Computed values

With LDA, we obtain for a two-dimensional (2D) nanosheet of SnSSe (space group C2/m) (1 monolayer) a theoretical band gap of 0.69 eV. In the lab, SnSSe (alloy, P-3m1) shows a band gap of 1.59 eV (nanostructure, diffuse reflectance).
Calculations on ordered Sn0.5Ge0.5O2 (space group I41md) with PBE yield a theoretical band gap of 0.81 eV.
Calculations on the (010) surface of monoclinic ZrO2 (space group P21/c) (10.4 Å film) with r2SCAN+rVV10 yield a theoretical band gap of 2.43 eV. Experimentally, bulk ZrO2 (P21/c) has a band gap of 5.5 eV.
Calculations on the CoFeCaAs2 (100) surface (space group I-4m2) (t_film = 3.9 Å) with PBE (remark: doubtful) yield a theoretical band gap of 0.00 eV.
Calculations on the TaTiC2 (11-20) surface (space group R-3m) (t_film = 9.3 Å) with WC yield a theoretical band gap of 0.00 eV.
Calculations on a two-dimensional (2D) nanosheet of SiSSe (space group P3m1) (5-layer slab) with PBE+D3(BJ) (remark: doubtful) yield a theoretical band gap of 0.00 eV.
Calculations on the wurtzite GaAs (11-20) surface (space group P63mc) (t_film = 6.0 Å) with WC yield a theoretical band gap of 0.87 eV. As measured, bulk GaAs (ZnS type, F-43m) has a band gap of 1.35 eV (298 K).
Calculations on ordered Mg0.25Zn0.75O (space group Cmc21) with AM05 yield a theoretical band gap of 1.39 eV. In the lab, Mg0.25Zn0.75O (alloy, P63mc) shows a band gap of 3.83 eV (film, optical absorption).